Calculated properties

Compound  Space group  Case  Functional  Remark  Result  experimental value
monoclinic Li$_2$LuBiTe$_4$  P2/m, no. 10  -  r2SCAN+rVV10  -  bulk modulus 36 GPa  -
orthorhombic ScGe$_2$  Cmcm, no. 63  -  GGA-PBEsol  -  shear modulus 64 GPa; Young's modulus 156 GPa  -
triclinic CaPtSiO$_5$  P$\bar{1}$, no. 2  compare: mixture  GGA-PBEsol  -  volume in PBEsol 11.48 Å³ per atom; formation energy in PBEsol -2.104 eV per atom  -
monoclinic AgAlP$_2$S$_6$  P2$_1$, no. 4  -  r2SCAN+rVV10  -  volume 20.3 Å³/atom  -
rhombohedral AgNiVO$_4$  R$\bar{3}$, no. 148  -  HSE06 hybrid DFT  -  computed least direct gap 3.67 eV  -
paracelsian-type SrGa$_2$Si$_2$O$_8$  -  -  HSE06 hybrid DFT  -  computed least direct gap 5.97 eV  -
hexagonal CaMgSi  P6$_3$/mmc, no. 194  -  r2SCAN meta-GGA  -  volume 22.9 Å³/atom  CaMgSi (Pnma): volume = 22.93 Å³/atom (296 K, diffraction)
monoclinic Y$_{11}$ScCo$_{35}$GaB$_{24}$  Cm, no. 8  -  r2SCAN meta-GGA  -  formation energy -0.39 eV/atom  -
trirutile-type MnSb$_2$O$_6$  -  -  r2SCAN meta-GGA  -  largest atomic moment 4.08 μB; magnetisation 0.00 T; size of the spin polarisation at Fermi level 0.00 %; lead of parallel spins over the best other order -8 meV per magnetic atom  MnSb2O6 (P321): ordered moment = 4.12 μB (for Mn, 6 K, neutron powder diffraction); MnSb2O6 (trigonal chiral layered, P321): saturation moment per atom = 0.5444 μB (powder, in a saturating field, 2.4 K, pulsed-field magnetisation)
hexagonal K$_3$Sc$_2$H$_9$  P6$_3$/m, no. 176  -  r2SCAN meta-GGA  -  net magnetic moment 0.00 μB/atom  -
rhombohedral Sn$_2$PBr  R$\bar{3}$m, no. 166  -  r2SCAN+rVV10  -  net magnetic moment 0.00 μB/atom  -
trigonal Mg$_2$Ti$_3$Ga$_2$C$_2$  P$\bar{3}$m1, no. 164  -  r2SCAN meta-GGA  -  formation energy -0.62 eV/atom  -
MgTh2O2Te3  I4/mmm  -  HSE06 hybrid DFT  -  computed band gap 0.54 eV  -
Y2BiScO6  R-3  (0001) surface  the study of adsorption in HSE06 (starting from r2SCAN's structures)  -  adsorption energy of H2O by HSE06 -0.39 eV  -
ZnIF  Pbcm  -  a learned potential, on a structure that the potential relaxed and DFT didn't  -  volume by a learned potential, on a structure that it relaxed and DFT didn't 25.99 Å³ per atom; formation energy by a learned potential, on a structure that it relaxed and DFT didn't -1.544 eV per atom; energy above rivals by a learned potential, on a structure that it relaxed and DFT didn't 157 meV per atom  -
Ni3Pt2  P-1  (01-1) surface  r2SCAN meta-GGA  -  work function 5.03 eV  -
(211) cubic TiIr$_4$Ga$_3$ surface  Im$\bar{3}$m, no. 229  -  r2SCAN meta-GGA  -  work function 4.92 eV  -
monoclinic Co$_2$O$_3$  C2/m, no. 12  -  r2SCAN+U+rVV10  -  bulk modulus 97 GPa  -
tetragonal Dy$_3$O$_4$I  P4/mmm, no. 123  -  r2SCAN meta-GGA  4f moments left out  net magnetic moment 0.00 μB/atom  -
Ba3SrAg8Si4S16  P222  -  r2SCAN+rVV10  -  computed band gap 1.25 eV  -
Cs3Li2MgPSeS  Pmn21  (010) surface  HSE06, as a correction to r2SCAN+rVV10  -  ionisation energy by HSE06 1.79 eV; electron affinity by HSE06 at the most stable face -0.65 eV  -
triclinic BeInAl$_2$AsSe$_4$  P1, no. 1  selenium-site nitrogen  r2SCAN+rVV10, against HSE06's band edges  -  N's acceptor level above the valence-band top 0.57 eV; defect's deepest level, from the nearer band edge 0.57 eV  -
monoclinic Mg$_5$ZnO$_6$  C2/m, no. 12  -  HSE06 hybrid DFT  -  computed band gap 5.55 eV  -
trigonal K$_2$Mo$_3$S$_{13}$  P31m, no. 157  -  vdW-DF3-opt2  -  volume 26.8 Å³/atom  -
monoclinic NaCrTiO$_4$  P2$_1$/c, no. 14  -  r2SCAN meta-GGA  -  bulk modulus 159 GPa  -
monoclinic NaNbO$_3$  P2/c, no. 13  -  r2SCAN meta-GGA  -  volume 13.6 Å³/atom  NaNbO3 (Pbcm): volume = 11.88 Å³/atom (diffraction)
(110) tetragonal Li$_8$Al surface  I4/mmm, no. 139  -  r2SCAN meta-GGA  on (110), with the saddle 1.19 eV below the gas  barrier to splitting gaseous N2 in r2SCAN 0.00 eV  -
monoclinic Li$_2$Mn$_2$O$_7$  C2/c, no. 15  -  r2SCAN+rVV10  -  shear modulus 20 GPa; Young's modulus 51 GPa  -
hexagonal WRuB$_4$  P$\bar{6}$m2, no. 187  -  r2SCAN meta-GGA  -  shear modulus 223 GPa; Young's modulus 540 GPa  -
trigonal BaPt$_3$Sb$_2$  P$\bar{3}$m1, no. 164  -  r2SCAN meta-GGA  -  net magnetic moment 0.00 μB/atom  -
rhombohedral K$_2$Y$_3$Cu$_4$Sn$_4$  R$\bar{3}$m, no. 166  -  r2SCAN+rVV10  -  volume 27.1 Å³/atom  -
monoclinic Nb$_{24}$As$_{17}$S$_{10}$  Cm, no. 8  -  r2SCAN meta-GGA  -  volume 17.8 Å³/atom  -